Calculated properties

- rhombohedral Sn3MgS2Se2 (R-3m): HSE06 hybrid DFT electronic density of states near the Fermi level (within about 0.2 eV) 0.021 states/eV per atom
- trigonal GaAlN2 (P3m1), [11-20] axis strained uniaxially by -2.4%: GGA-PBEsol harmonic mean of the directional hole effective masses 0.597 m_0, total energy per atom referenced to zero strain 6.146 meV/atom, uniaxial stress σ (positive in tension) -7.513 GPa
- monoclinic Zr5TeS3 (Cm): DFT-LDA electronic density of states near the Fermi level (within about 0.2 eV) 0.660 states/eV per atom
- orthorhombic Ir3Ta (Pmmn): r2SCAN meta-GGA cell volume per atom 15.0 Å^3/atom; vs expt.: Ir3Ta (Pm-3m): volume 14.67 Å³/atom (diffraction)